Task: estimate the GW (G0W0 from PBE) result for BInN2 (space group I-42d).
Answer: computed lowest direct band-gap energy E$_{dir}$ 2.903 eV

Q: What does DFT-PBEsol give for α-titanium (pressure: 9 GPa)?
A: The lattice parameter a is 2.836 Å, the unit-cell edge length c is 4.490 Å, the D$_{calc}$ is 5.083 g/cm^3, the average nearest-neighbor distance is 2.779 Å, the minimum distance from Ti to its nearest neighbors is 2.779 Å and the maximum distance from Ti to its first-shell neighbors is 2.836 Å.
Experiment gives Ti (α (hcp), P63/mmc) at ambient pressure a = 2.95, c = 4.681 Å (XRD). Experiment gives Ti (α, hexagonal, P63/mmc) at ambient pressure a density of 4.5 g/cm³.

Task: estimate the DFT-r2SCAN result for ZrPt$_3$ intermetallic (space group P6$_3$/mmc, #194) (using the ZrNi$_3$ cell parameters) (remark: doubtful).
Answer: electronic density of states near the Fermi level (within about 0.2 eV) 0.088 states/eV per atom

Task: estimate the PBEsol+D3 result for β-cristobalite-type GeO2 (space group I-42d).
Answer: average electron effective mass 0.56 mₑ

Task: estimate the DFT-r2SCAN result for Heusler Pd$_2$SnTi.
Answer: D$_{calc}$ 9.498 g/cm^3, average nearest-neighbor distance 2.782 Å, lattice parameter a 6.426 Å and mean distance between the palladium site and the 8 closest atoms 2.782 Å
Measurements on it find a = 6.335 Å (cubic MnCu2Al-type full Heusler, 300 K, powder XRD).

Q: What does DFT-PBEsol give for diyttrium carbide (space group R$\bar{3}$m, #166) (pressure: 4.5 GPa)?
A: The computed E$_{gap}$ is 0.00 eV.
Experimentally, Y2C (R-3m) at ambient pressure has a band gap of 0 eV (metallic, no gap).

Q: What does DFT-r2SCAN give for hcp lithium (space group P6$_3$/mmc, #194)?
A: The electronic density of states near the Fermi level (within about 0.2 eV) is 0.455 states/eV per atom, the mean carrier speed at the Fermi energy is 8.451 10⁵ m/s, the VRH shear modulus G is 5.44 GPa, the Hill Young's modulus E$_H$ is 14.33 GPa, the elastic stiffness coefficient c$_{11}$ is 21.96 GPa and the elastic stiffness coefficient c$_{12}$ is 12.99 GPa.
Experimentally, Li (Im-3m) has a Young's modulus of 11.47 GPa. Experimentally, Li (phase not stated) has a shear modulus of 4.2 GPa (83 K, low reliability).

Task: estimate the RPBE result for RuCu2Al (space group P-3m1).
Answer: electronic density of states near the Fermi level (within about 0.2 eV) 0.868 states/eV per atom

Q: What does revPBE give for B32 lithium aluminide (pressure: 15 GPa) (remark: doubtful)?
A: The electronic density of states near the Fermi level (within about 0.2 eV) is 0.150 states/eV per atom.

Task: estimate the DFT-r2SCAN result for β1-AlCu$_3$ (space group Fm$\bar{3}$m, #225).
Answer: atomic volume 12.1 Å^3/atom

Task: estimate the DFT-r2SCAN result for cubic Laves phase LaAl2 (space group Fd-3m).
Answer: electron-phonon coupling constant λ 0.663 and electron MFP at room temperature 4.344 nm

Task: estimate the DFT-PBEsol result for bcc vanadium (uniaxial strain ∥ [001]: +1.5%, transverse dimensions constant).
Answer: basal-plane ρλ 3.412 10⁻¹⁶ Ω m², ρλ along the c-axis 3.467 10⁻¹⁶ Ω m², strain energy 2.354 meV/atom and stress along the uniaxial loading direction (positive for tension) 3.937 GPa